## cooperite (PtS), uniaxial [100] strain of -1.5%
GFN1-xTB (tight binding) results
atomic volume: 18.5 A^3/atom
measured: unstrained PtS (P42/mmc): volume = 18.36 Å³/atom (diffraction)

## RuIr₄ [R3̄m]
DFT-LDA results
atomic volume: 13.8 A^3/atom

## VS [Pnma]
CHGNet 0.3.0 (machine-learned potential) results
atomic volume: 13.5 A^3/atom
measured: volume = 14.11 Å³/atom (diffraction)

## wurtzite MgTe, ε_biax = -0.75% in the (0001) plane
HSE06 hybrid DFT results
atomic volume: 33.4 A^3/atom
measured: unstrained MgTe (P63mc): volume = 33.00 Å³/atom (diffraction)